First-principles data

compound & space group & system & theory & remark & result & experiment \\
\hline
MgPbSe2 & R-3m & - & DFT (PBEsol) & - & G_VRH 30.69 GPa; aggregate Young's modulus Y (VRH) 78.49 GPa; c11 93.64 GPa; c12 36.65 GPa; c13 44.00 GPa & - \\
Ti2TaNbSe8 & C2/m & - & DFT-LDA & doubtful & density of states within about 0.4 eV of the Fermi energy 0.543 states/eV per atom & - \\
zinc-blende InN & - & - & GFN1-xTB (tight binding) & - & atomic volume 17.4 Å^3/atom & InN (P63mc): volume 15.39 Å³/atom (diffraction) \\
ZrHf3Se8 & - & sheet, +3% uniaxial strain along the shortest lattice vector & HSE03 & - & calculated band gap 1.11 eV & - \\
spinel Ni2GeO4 & - & -0.8% (001) biaxial strain & DFT (PBEsol) & doubtful & CBM effective mass 0.72 m0 & - \\
GeSi5N8 & Pm & +2% biaxial strain in the (001) plane, other dimensions held & GFN1-xTB (tight binding) & - & E(ε) − E(0) 11.82 meV atom⁻¹; average in-plane normal stress (+ tensile, − compressive) 7.890 GPa & - \\
Pb5STe4 & I4/mmm & - & PET-OMAD-S (machine-learned potential) & - & lowest zone-center optical phonon frequency (negative if imaginary) -85.48 cm⁻¹ & - \\
WCaBa2Se6 & I4/m & - & PET-MAD-S 1.6 (machine-learned potential) & - & c44 4.33 GPa; Poisson's ratio (Hill) 0.384 & - \\